Calculated properties

W6Ni7 [R-3m], +1% biaxial strain in the (0001) plane
functional: WC
near-Fermi-level density of states (DOS, window half-width ≈ 0.4 eV): 1.105 states/eV per atom

Hf4CoNi3Ge4 [I-42m]
functional: HSE06 hybrid DFT
near-Fermi-level density of states (DOS, window half-width ≈ 0.4 eV): 0.324 states/eV per atom

HfNb3In2 [P1], -3% biaxial strain in the (001) plane, other dimensions held
functional: DFT (PBEsol)
near-Fermi-level density of states (DOS, window half-width ≈ 0.4 eV): 0.721 states/eV per atom
ΔE vs. the undeformed cell: 36.96 meV atom⁻¹
average in-plane normal stress (+ tensile, − compressive): -11.17 GPa

Ge10SiC [Cm], at 4 GPa
functional: rMS-RPBEl
near-Fermi-level density of states (DOS, window half-width ≈ 0.4 eV): 0.084 states/eV per atom

Ni5S5O3 [Cm]
functional: MS1
near-Fermi-level density of states (DOS, window half-width ≈ 0.4 eV): 0.509 states/eV per atom

AuSn2Sb3 [Cc]
functional: HSE06 hybrid DFT
near-Fermi-level density of states (DOS, window half-width ≈ 0.4 eV): 0.105 states/eV per atom

Ti12FeCo3 [C2/m], -1% biaxial strain in the (001) plane
functional: r2SCAN meta-GGA
near-Fermi-level density of states (DOS, window half-width ≈ 0.4 eV): 1.094 states/eV per atom
ΔE vs. the undeformed cell: 2.810 meV atom⁻¹
average in-plane normal stress (+ tensile, − compressive): -2.472 GPa

MnFeNi6 [P4/mmm], at 8 GPa
functional: DFT (PBEsol)
near-Fermi-level density of states (DOS, window half-width ≈ 0.4 eV): 0.922 states/eV per atom
DOS spin polarization near E_F: -12.05 %
largest on-site spin moment: 3.072 Bohr magnetons

Ag2ZnAlTe4 [Ama2]
functional: HSE03
near-Fermi-level density of states (DOS, window half-width ≈ 0.4 eV): 0.311 states/eV per atom

TaNbB4 [P6/mmm]
functional: r2SCAN meta-GGA
remark: doubtful
near-Fermi-level density of states (DOS, window half-width ≈ 0.4 eV): 0.305 states/eV per atom

NbW3Ni4Ge4 [Pm]
functional: HSE03+SOC
near-Fermi-level density of states (DOS, window half-width ≈ 0.4 eV): 0.326 states/eV per atom

Pd4AgAu2 [C2], C2 order
functional: r2SCAN meta-GGA
near-Fermi-level density of states (DOS, window half-width ≈ 0.4 eV): 0.981 states/eV per atom
configurational energy (C2/c ordering taken as zero): -0.937 meV atom⁻¹

MoAs [P63/mmc]
functional: BEEF-vdW
near-Fermi-level density of states (DOS, window half-width ≈ 0.4 eV): 0.536 states/eV per atom

Ta2Pt2Se5Te3 [P3m1]
functional: DFT-LDA
near-Fermi-level density of states (DOS, window half-width ≈ 0.4 eV): 0.481 states/eV per atom

Hf3Co2Ti2Si5 [Pmm2]
functional: DFT (PBEsol)
near-Fermi-level density of states (DOS, window half-width ≈ 0.4 eV): 0.727 states/eV per atom

NpGa3 [P4/mmm], +1.5% uniaxial strain along [110]
functional: DFT (PBEsol)
remark: not the ground state
near-Fermi-level density of states (DOS, window half-width ≈ 0.4 eV): 1.724 states/eV per atom
largest on-site spin moment: 3.329 Bohr magnetons
ΔE vs. the undeformed cell: 1.704 meV atom⁻¹
applied uniaxial stress (σ > 0 for tension): 2.027 GPa
experiment: unstrained NpGa3 (Pm-3m): ordered moment = 1.56 μB (polycrystal, for Np, 237Np Mössbauer hyperfine field)